With r²SCAN, we obtain for CaSn₂O₄ (space group Imma, No. 74) a total magnetic moment per atom of 0.00 μB/atom.

With HSE06 (on a learned potential's structures, which DFT didn't relax again where its forces were small, with any size correction from that potential's own relaxations, and in HSE06's lattice), we obtain for Ni2Ge3O8 (space group C2/m) a copper interstitial migration energy along the most favorable pathway (HSE06) of 0.309 eV.

Calculations on NiSi2 (space group Fm-3m) with revTPSS yield a mean atomic volume of 12.9 Å^3/atom. In the lab, it shows a volume of 13.17 Å³/atom (diffraction).

With r2SCAN+U, we obtain for LiMnO(PO₄) (space group P1̄, No. 2) a total magnetic moment per atom of 0.00 μB/atom.

Calculations on Ca₂Cu₂HfS₅ (space group C2/m, No. 12) with HSE06 yield a theoretical VBM–CBM gap of 1.79 eV.

With HSE06, we obtain for tetragonal SrHfO3 (space group I4/mcm) a theoretical minimum direct band gap of 5.81 eV. When SrHfO3 (Pnma) is measured, the band gap is 6.1 eV (film, spectroscopic ellipsometry).

With r²SCAN, we obtain for the (001) facet of orthorhombic CaTiO₃ (space group Pnma, No. 62) (remark: on (001), nearest to O and Ti) a final-state energy E_FS for H₂O dissociation onto adjacent sites, with this calculation's XC functional of -1.22 eV.

Calculations on the (213̄1) facet of BaAg₃Zn₂ (space group P6/mmm, No. 191) with r2SCAN+rVV10 yield a surface energy of 0.96 J m-2.